Simulation summary

| Crystal | Space group | System | Theory | Formation energy [eV/atom] | expt. |
|---|---|---|---|---|---|
| Ni5Al4As | P4/mmm | - | DFT (r2SCAN) | -0.50 | - |
| PtPd<sub>2</sub>Ac<sub>2</sub>K | Cmcm | - | r²SCAN+rVV10 | -0.69 | - |
| ScZn<sub>2</sub>O<sub>2</sub>N | R-3m | - | HSE06+D3 | -1.83 | - |
| Mg<sub>3</sub>NF<sub>3</sub> | Pm-3m | - | DFT (r2SCAN) | -2.80 | - |
| Zn<sub>2</sub>AuRh | Pmmm | - | DFT (r2SCAN) | -0.38 | - |
| MgRhIrSi2 | P4/nmm | - | DFT (r2SCAN) | -0.72 | - |
| ilmenite-type NbNaO<sub>3</sub> | - | - | r²SCAN+rVV10 | -2.77 | NbNaO3 (orthorhombic perovskite, Pbcm): formation enthalpy = -1299 kJ/mol (powder, 298 K, oxide melt solution calorimetry with thermochemical cycle) |
| chalcopyrite CuBS<sub>2</sub> | - | - | r²SCAN+rVV10 | -0.46 | - |
| RhNa<sub>3</sub>F<sub>6</sub> | P2<sub>1</sub>/c | - | r²SCAN+rVV10 | -2.60 | - |
| PbGeO<sub>3</sub> | R-3 | - | r²SCAN+rVV10 | -1.68 | - |
| TiMg<sub>4</sub>Pb<sub>3</sub>O<sub>12</sub> | R3 | - | r²SCAN+rVV10 | -2.17 | - |
| RhRuGeAs<sub>3</sub> | Pm | - | DFT (r2SCAN) | -0.41 | - |
| Mg<sub>4</sub>PrLa | F-43m | - | DFT (r2SCAN) | -0.14 | - |
| vacancy-ordered double perovskite TiK₂Cl₆ | - | - | r²SCAN+rVV10 | -2.15 | formation enthalpy = -1747 kJ/mol |
| Sc<sub>2</sub>Ra<sub>2</sub>O<sub>5</sub> | Ima2 | - | DFT (r2SCAN) | -3.30 | - |
| CuBi<sub>2</sub>TlSe<sub>4</sub> | R3m | - | DFT (r2SCAN) | -0.40 | - |
| RhYGe | Pnma | - | DFT (r2SCAN) | -1.06 | - |
| CrWB<sub>6</sub> | R3m | - | DFT (r2SCAN) | -0.23 | - |
| ZnAg<sub>2</sub>Cl<sub>4</sub> | Fd-3m | - | r²SCAN+rVV10 | -0.98 | - |
| Au<sub>2</sub>Sr | Imma | - | DFT (PBE) | -0.74 | - |
| Gd3Sc3Pd2Ge | P-62m | - | DFT (PBE) | -0.59 | - |
| ZrPbSi<sub>2</sub>O<sub>8</sub> | I-4 | - | r²SCAN+rVV10 | -2.68 | - |
| sillimanite (Al<sub>2</sub>SiO<sub>5</sub>) | Pnma | - | DFT (r2SCAN) | -3.20 | formation enthalpy = -2587.8 kJ/mol, or -3.3525 eV/atom (sillimanite, 298 K) |
| PtRh2Te2 | Cmcm | - | DFT (r2SCAN) | -0.23 | - |
| Tl<sub>3</sub>Dy<sub>5</sub> | I4/mcm | spin polarization neglected | DFT (r2SCAN) | -0.45 | - |
| SrGa2O4 | P21/m | - | DFT (r2SCAN) | -2.40 | - |
| seligmannite CuPbAsS<sub>3</sub> | - | - | r²SCAN+rVV10 | -0.40 | - |
| RaRh4Ge3 | P4/mmm | - | DFT (r2SCAN) | -0.62 | - |
| calcite-type BaCO<sub>3</sub> | - | - | DFT (r2SCAN) | -2.38 | BaCO3 (witherite, Pnma): formation enthalpy = -1216.3 kJ/mol, or -2.5212 eV/atom (298 K) |
| WV | Cmmm | - | r²SCAN+rVV10 | -0.07 | - |
| SmIr4B4 | P42/n | - | DFT (r2SCAN) | -0.64 | - |
| GaCs<sub>3</sub>F<sub>6</sub> | C2/m | - | DFT (r2SCAN) | -3.04 | - |